DFT results

Li2 N1 P1 Pb1 (P4/mmm, no. 123) by DFT (PBE) → N(E) within ~0.2 eV of EF 0.522 states/eV per atom
In2GaSb3 (Cmc21) by PET-OMat-S+D3(BJ) (machine-learned potential) → B0 44 GPa
Eu3 O12 Sb5 (I-43m, no. 217) by r²SCAN+D4 → maximum site-projected spin moment 5.896 μ_B
TiCo (Pm-3m), +1.5% biaxial strain in the (001) plane, other dimensions held by PET-OMat-S (machine-learned potential) → lowest q = 0 optical phonon frequency ν_opt (minus sign if imaginary) 203.6 1/cm
C5 Hf2 Nb1 Ta2 (Imm2, no. 44) by PET-OMAD-S (machine-learned potential) → B0 269 GPa
Pb6 S7 Sn1 (R-3, no. 148) by DFT (PBE) → C33 79.11 GPa, C44 43.85 GPa, νH 0.257, longitudinal acoustic velocity (polycrystalline average) 3.680 km s⁻¹, transverse sound velocity vt of the polycrystalline aggregate 2.105 km s⁻¹, Debye temperature from elastic wave velocities 231.3 K
NaCl-type calcium monoselenide by r2SCAN meta-GGA → crystallographic density Dx 3.783 g/cm³, mean NN distance 2.967 Å, lattice parameter a 5.935 Å, average distance from the Ca site to its 6 nearest neighbors 2.967 Å [experimental value: density 3.82 g/cm³, a = 5.91 Å (rocksalt)]
Co3 Fe2 Pt3 (R3m, no. 160) by EAM (force field) → volume 12.7 Å3/atom
Y4NiCd (F-43m) by DFT (PBE) → volume 25.9 Å3/atom
Hf3 Ni2 Si3 (Cmcm, no. 63), +1% biaxial strain parallel to (001) by PBE+SOC → N(E) within ~0.4 eV of EF 0.474 states/eV per atom
Ge2 Ti1 W1 (Pmm2, no. 25), uniaxial strain ε = -2.25% along [001] by r2SCAN meta-GGA → lattice parameter a 3.153 Å, b 4.103 Å, cell length c 4.800 Å, crystallographic density Dx 10.08 g/cm³, mean NN distance 2.652 Å, shortest W–neighbor distance in the first coordination shell 2.643 Å
In4B3P7 (Cm) by DFT (PBE) → volume 19.0 Å3/atom
Cu2 S2 Se2 W1 (P2, no. 3), uniaxial strain ε = +3% along [010] by rev-vdW-DF2 → volume 23.2 Å3/atom
lead monotelluride (P6_3/mmc, no. 194) by DFT (PBEsol) (remark: doubtful) → me* 0.15 m_e [experimental value: PbTe (Fm-3m): electron mass 0.22 m_e (mean value)]
Bi1 O4 Se2 Y3 (Amm2, no. 38), +1% biaxial strain in (010), no Poisson relaxation by r2SCAN meta-GGA → mean NN distance 2.444 Å, shortest Y–neighbor distance in the first coordination shell 2.232 Å, longest Y–neighbour distance in the first coordination sphere 2.259 Å
C3 Nb2 Ta3 Ti1 (Cm, no. 8), +2% biaxial strain parallel to (001) by SCAN → N(E) within ~0.2 eV of EF 0.498 states/eV per atom
moly disulfide, freestanding sheet by DFT (PBE) → me* 0.46 m_e
O3 Ru1 Ti1 (R3c, no. 161), uniaxial strain ε = +2% along [0001] by MACE-MPA-0 (machine-learned potential) → E_strained − E_unstrained 1.891 meV per atom, σ_uniaxial (tensile > 0) 2.904 GPa
AgLi7O4 (Cm) by SevenNet-0 (machine-learned potential) → VRH shear modulus G 36.66 GPa, modulus of elasticity (Hill average) 92.50 GPa, νH 0.262, longitudinal acoustic velocity (polycrystalline average) 6.002 km s⁻¹, transverse sound velocity vt of the polycrystalline aggregate 3.410 km s⁻¹, Debye temperature from elastic wave velocities 529.7 K
Hf1 O6 Si2 (C222, no. 21), uniaxial strain ε = +2% along [010] by HSE06@PBE → computed direct gap Eg,dir 6.832 eV
hcp Ru (P63/mmc), -2.4% biaxial strain in the (10-10) plane by PW91 → volume 13.4 Å3/atom [experimental value: unstrained Ru (P63/mmc): volume 13.55 Å³/atom (diffraction)]
tungsten mononitride (I4/mmm, no. 139), +1.2% biaxial strain parallel to (001) by DFT (PBE) → strain along the (001) plane normal -1.609 %
Cd5 Th3 (Cmcm, no. 63) by r²SCAN+SOC → computed VBM–CBM gap 0.00 eV
B2 caesium iodide by r2SCAN meta-GGA → volume 49.2 Å3/atom [experimental value: volume 47.62 Å³/atom (diffraction)]
L21 Cu2CoSn by DFT (PBEsol) → net magnetic moment μ 0.20 μ_B/atom
K4CdAs2 (R-3m), on the lattice of K4ZnAs2 by HSE06@PBE → computed direct gap Eg,dir 1.509 eV
MgSiO3 (C2/m), +0.75% uniaxial strain along [010] by SevenNet-0 (machine-learned potential) (remark: without LO-TO splitting) → highest-frequency Γ mode without LO–TO splitting 1005 1/cm [experimental value: unstrained MgSiO3 (R-3): highest zone-centre phonon 802 cm⁻¹ (powder, 293 K, Raman spectroscopy)]
Al11 Mn4 Zn1 (P4mm, no. 99) by DFT (PBE) → lattice parameter a 3.803 Å, cell length c 15.66 Å
zirconium orthogermanate (Cmmm, no. 65) by DFT (PBEsol) → computed direct gap Eg,dir 1.220 eV
InLiO (P4/mmm), +1% biaxial strain in the (001) plane by DFT (PBEsol) → volume 13.4 Å3/atom
Mg3 S2 Te1 (P3m1, no. 156) by PET-OMAD-S (machine-learned potential) → B0 47 GPa
NaCuAlS3 (Imm2) by PBE+D4 → volume 17.7 Å3/atom